Benchmark for Heusler Cu2TiAl

### Volume
| source | value | notes |
|---|---|---|
| revTPSS | 13.24 Å³/atom | calculated |
| MS2 | 13.22 Å³/atom | calculated |
| GGA-PBEsol | 13.23 Å³/atom | calculated |
| vdW-DF3-opt2 | 13.34 Å³/atom | calculated |
| LDA | 12.79 Å³/atom | calculated |
| PET-OMAD-S (machine-learned potential) | 13.21 Å³/atom | calculated |
| GGA-PBE | 13.73 Å³/atom | calculated |
| GAM | 13.93 Å³/atom | calculated |
| vdW-DF2 | 14.5 Å³/atom | calculated |
| r²SCAN+D3(BJ)-ATM | 13.21 Å³/atom | calculated |
| SOGGA | 13.15 Å³/atom | calculated |
| r²SCAN | 13.37 Å³/atom | calculated |
| HSE | 13.54 Å³/atom | calculated |
| MS0 | 13.28 Å³/atom | calculated |
| expt. | 13.66 Å³/atom | diffraction |

### Lattice constant a
| source | value | notes |
|---|---|---|
| r²SCAN | 5.981 Å | calculated |
| GGA-PBEsol | 5.957 Å | calculated |
| expt. | 6.024 Å | diffraction |